Crystal	Space group	System	Theory	Remark	Result	experiment
Cr$_{2}$RhCu	P4/mmm, No. 123	-	DFT (r2SCAN)	-	DOS within ~0.4 eV of E$_{F}$ 1.085 states/eV per atom; highest spin magnetic moment among all atomic sites 3.141 μ_B	-
ScCrO4	I41/amd	started as I41/amd	hybrid DFT (HSE06)	-	highest spin magnetic moment among all atomic sites 1.001 μ_B	-
HfMn2Cu	P4/mmm	-	hybrid DFT (HSE06)	doubtful: it includes the strain energy of another functional's geometry	formation energy from the elements 0.33 eV atom⁻¹	-
cesium uranate	I4/mmm, No. 139	+2.25% biaxial strain in the (001) plane, other dimensions held	PBE0+SOC	-	computed E$_{g}$ 3.78 eV	-
C54 RuAl$_{2}$	-	-	hybrid DFT (HSE06)	-	computed E$_{g}$ 0.59 eV	band gap = 0.3 eV (polycrystal, 95% dense, Arrhenius fit of resistivity above 500 K)
La4SbS7	P-4m2	-	DFT (PBEsol)	-	formation energy from the elements -1.82 eV atom⁻¹	-
NbWCu2Al4	C222	C222 configuration	SOGGA	doubtful: it includes the strain energy of another functional's geometry	formation energy from the elements -0.08 eV atom⁻¹	-
Zn$_{2}$Al$_{2}$SiGeO$_{8}$F$_{2}$	C2, No. 5	-	TPSS	doubtful: it includes the strain energy of another functional's geometry	formation energy from the elements -2.43 eV atom⁻¹	-